First-principles data

Q: What does HSE06+D3 give for Cu4CdSeI4 (I-4m2)?
A: The atomic volume is 26.1 Å3/atom.

Q: What does r2SCAN+rVV10 give for Bi2InSe4I (R3m)?
A: The atomic volume is 31.5 Å3/atom.

Task: estimate the DFT-PBE result for BaIn (Pm-3m).
Answer: atomic volume 39.1 Å3/atom

Q: What does r2SCAN+rVV10 give for K2PtBi2 (Cmcm)?
A: The atomic volume is 33.1 Å3/atom.

Experimentally, LaZn2Al2 (I4/mmm) has a volume of 20.29 Å³/atom (diffraction).
Q: What does DFT-r2SCAN give for LaZn2Al2 (I4/mmm)?
A: The atomic volume is 19.8 Å3/atom.

Q: What does r2SCAN+rVV10 give for TlGaAs2 (I-42d)?
A: The atomic volume is 26.0 Å3/atom.

As measured, Sr2ZnWO6 (P21/c) has a volume of 12.52 Å³/atom (diffraction).
Task: estimate the DFT-r2SCAN result for monoclinic strontium zinc tungstate.
Answer: atomic volume 12.5 Å3/atom

Q: What does DFT-r2SCAN give for Hf2CuAl5 (P4/mmm)?
A: The atomic volume is 16.2 Å3/atom.

Q: What does DFT-r2SCAN give for BaSr2Br5Cl (P3m1)?
A: The atomic volume is 34.5 Å3/atom.

Q: What does rev-vdW-DF2 give for hafnium tritelluride (P21/m)?
A: The atomic volume is 28.8 Å3/atom.

Task: estimate the DFT-HSE06 result for Li4BN2(N3) (Cmmm).
Answer: atomic volume 12.5 Å3/atom

Q: What does r2SCAN+rVV10 give for CsMgHF2 (P4/mmm)?
A: The atomic volume is 14.7 Å3/atom.